First-principles data

With rev-vdW-DF2, we obtain for rhombohedral RhPdO2 (R-3m, #166) (-3% uniaxial strain along [11-20], other dimensions held) a near-Fermi-level density of states (DOS, window half-width ≈ 0.2 eV) of 0.161 states/eV per atom and a Fermi-surface average of v_F of 5.417 10⁵ m/s.

With GGA-PBEsol, we obtain for Cu3Au-type Pt3Ni (+2.25% shear strain between [110] and [001]) a near-Fermi-level density of states (DOS, window half-width ≈ 0.2 eV) of 1.573 states/eV per atom, a Fermi-surface average of v_F of 2.953 10⁵ m/s, a largest local magnetic moment (spin contribution) of 0.729 μ_B and a tangential stress of 2.710 GPa.

Calculations on hexagonal VSe (P6_3/mmc, #194) (-2% uniaxial strain along [0001]) with HSE (remark: not the ground state) yield a largest local magnetic moment (spin contribution) of 2.734 μ_B, an E_strain of 3.067 meV per atom and a uniaxial tensile stress (negative in compression) of -2.537 GPa.

Calculations on tetragonal Co2RhAl3 (P4/mmm, #123) with r2SCAN+rVV10 yield a computed electronic band gap of 0.0 eV.

With PBEsol+DMFT, we obtain for tetragonal Rb2CrF5 (P4/mmm, #123) (+3% biaxial strain in the (001) plane) a max. long-lived d moment (PM state) of 2.923 μ_B and a largest instantaneous d-shell magnetic moment of 3.006 μ_B.

With SCAN, we obtain for trigonal MgPd3Ag2 (P-3m1, #164) a near-Fermi-level density of states (DOS, window half-width ≈ 0.2 eV) of 0.196 states/eV per atom.

With r²SCAN, we obtain for orthorhombic BeZn4Se3Te2 (Imm2, #44) (-1.5% uniaxial strain along [010]) a computed min. direct gap of 1.816 eV.

Calculations on monoclinic Ti2VMoC4 (P2/m, #10) with HSE (remark: doubtful: it includes the strain energy of another functional's geometry) yield a formation energy per atom of -0.7 eV atom⁻¹.

With BLYP, we obtain for rhombohedral NaRuF6 (R-3, #148) (+1% biaxial strain in the (0001) plane) a largest local magnetic moment (spin contribution) of 1.990 μ_B, an E_strain of 0.337 meV per atom and a mean in-plane stress (negative in compression) of 0.480 GPa.

With MACE-MPA-0 (machine-learned potential), we obtain for hexagonal SrGa5 (P6/mmm, #191) an elastic modulus C44 of 4.91 GPa, a ν_VRH of 0.378, a longitudinal wave velocity of the polycrystalline aggregate of 3.077 km s⁻¹, a polycrystalline shear wave velocity of 1.362 km s⁻¹ and a θ_D^el of 163.7 K.

With evGW0@r2SCAN, we obtain for Al5PAsSb3 (Imm2) (at 2 GPa) a computed electronic band gap of 1.7 eV.

With BEEF-vdW, we obtain for triclinic ordered Mo0.25W0.75O3 (P1, #1) an average electron effective mass of 0.76 m₀.

With MACE-MPA-0 (machine-learned potential), we obtain for monoclinic CuAgAl10 (C2/m, #12) a modulus of rigidity (Hill average) of 27.64 GPa, an E_Hill of 74.97 GPa, a frequency of the highest optical mode at Γ in the computed cell of 286.6 1/cm, an excess enthalpy over a mechanical mixture of P-3m1 AgAl5 and P-3m1 CuAl5 of 4.066 meV per atom, a ν_VRH of 0.356 and a longitudinal wave velocity of the polycrystalline aggregate of 5.713 km s⁻¹.

With Stillinger-Weber (force field), we obtain for orthorhombic ordered Cd0.75Zn0.25Te (Pmm2, #25) a θ_D^el of 193.5 K.

With GGA-PBEsol, we obtain for cubic HfPtSi (F-43m, #216) (-1% uniaxial strain along [001]) a cell volume per atom of 18 Å^3/atom. Experimentally, unstrained HfPtSi (Pnma) has a volume of 15.91 Å³/atom (diffraction).

With HSE, we obtain for rhombohedral ZnGaAsS (R3m, #160) (+0.75% biaxial strain in the (0001) plane) a computed electronic band gap of 1.9 eV.